Q: What does PET-OMat-S (machine-learned potential) give for Li2Sr2PBi (space group P-6m2)?
A: The volume per atom is 26.1 A^3/atom.

Task: estimate the HSEsol result for MgYPd4 (space group F-43m).
Answer: volume per atom 17.3 A^3/atom

Task: estimate the r2SCAN meta-GGA result for Ir6Cu3Mg2Zn (space group Cmm2).
Answer: DOS near EF (about ±0.4 eV) 0.692 states/eV per atom, largest normal-mode wavenumber at the simulation cell's Brillouin-zone center 333.2 cm^-1 and excess enthalpy over a mechanical mixture of P4mm Ir2CuZn and P4mm Ir2CuMg -8.446 meV/atom

Experimentally, ZrSi (phase not stated) has a formation enthalpy of -154.9 kJ/mol.
Task: estimate the optPBE-vdW result for ZrSi (space group Pm-3m).
Answer: heat of formation -0.30 eV/atom

Task: estimate the r2SCAN meta-GGA result for CsTlIn2Cl4 (space group P2/m) (remark: without LO-TO splitting).
Answer: maximum zone-center phonon frequency (no LO-TO splitting) 154 cm^-1

Task: estimate the DFT (PBEsol) result for LiRuF6 (space group P312).
Answer: volume per atom 12.1 A^3/atom

Task: estimate the DFT (PBEsol) result for MgGeN2 (space group R-3m).
Answer: elastic modulus C13 55.05 GPa, elastic modulus C33 435.6 GPa, elastic modulus C44 131.8 GPa, polycrystalline Poisson's ratio ν (Hill average) 0.195, longitudinal acoustic velocity (polycrystalline average) 8.588 km s⁻¹ and isotropic aggregate VS 5.289 km s⁻¹

Q: What does r2SCAN meta-GGA give for Sc2HfRh2 (space group P-3m1)?
A: The volume per atom is 19.7 A^3/atom.

Q: What does TM give for Ba2BiSb2 (space group Immm)?
A: The calculated energy band gap is 0.00 eV.

Q: What does AM05+SOC give for Al2In (space group Pmmn) (remark: doubtful: it includes the strain energy of another functional's geometry)?
A: The heat of formation is 0.13 eV/atom.

Q: What does HSE06 hybrid DFT give for Sr2MgSe3 (space group P-3m1) (on the lattice of Sr2MgS3)?
A: The calculated energy band gap is 2.72 eV.

Q: What does MS2 give for NaLi2VO4 (space group I-42m)?
A: The volume per atom is 11.3 A^3/atom.

Q: What does PBEsol+DMFT give for Au2NiIn (space group I-4m2)?
A: The largest persistent d-electron local moment in the paramagnet is 0.152 μ_B, the highest instantaneous on-site magnetic moment of the d electrons is 0.978 μ_B and the quasiparticle mass enhancement factor m*/mb is 1.550.

Q: What does HSE06 hybrid DFT give for W4CuGa (space group I422)?
A: The calculated energy band gap is 0.00 eV.

Experimentally, AgInTe2 (I-42d) has a highest zone-centre phonon of 168 cm⁻¹ (far-infrared reflectivity).
Task: estimate the r2SCAN meta-GGA result for silver indium ditelluride (space group P-4m2) (remark: without LO-TO splitting).
Answer: maximum zone-center phonon frequency (no LO-TO splitting) 173 cm^-1

Q: What does HSE06 hybrid DFT give for BaAg2SnTe4 (space group I222) (remark: without LO-TO splitting)?
A: The maximum zone-center phonon frequency (no LO-TO splitting) is 191 cm^-1.